## BaN2Si (I-42d)
r²SCAN results
electron band mass: 0.77 mₑ

## LaS6SbSn (P312)
r²SCAN results
formation energy per atom: -0.85 eV/atom

## Pd6InSn (Fm-3m)
GGA-PBEsol results
B0: 176 GPa

## MoCrN (P4/nmm)
LDA (VWN) results
density of electronic states g(E) within roughly 0.2 eV on either side of the Fermi level: 0.554 states/eV per atom

## Ru2PtNi (Cmmm)
HSE results
density of electronic states g(E) within roughly 0.2 eV on either side of the Fermi level: 0.869 states/eV per atom
⟨vF⟩: 5.596 10⁵ m/s
GH: 153.8 GPa
polycrystalline Young's modulus (Hill): 394.4 GPa
Poisson's ratio (Hill): 0.282
polycrystalline P-wave velocity: 5.930 km s⁻¹

## AsBiLa2 (R-3m)
HISS+SOC results
density of electronic states g(E) within roughly 0.2 eV on either side of the Fermi level: 0.111 states/eV per atom

## PdNiCuIn (I-4m2)
r²SCAN results
volume: 14.1 A^3/atom

## FeIn2RuSc2 (Amm2), +3.6% uniaxial strain along [100]
r²SCAN results
lowest optical-branch frequency at the BZ center (negative for an imaginary mode): 105.6 1/cm

## Ag2Br2Cl2Hg (C2)
HSE results
remark: without LO-TO splitting
highest Γ-point phonon frequency: 221 1/cm

## BiBr6CsNa2 (R3)
DD-PBE0 results
computed band gap Eg: 5.50 eV

## Al4C4Si (P63mc), +3% uniaxial strain along [1-100]
AM05 results
volume: 11.4 A^3/atom
measured: unstrained Al4C4Si (P63mc): volume 11.20 Å³/atom (298 K, diffraction)

## MoI3 (C2/m)
LC-ωPBE results
net spin moment: 0.00 μB per atom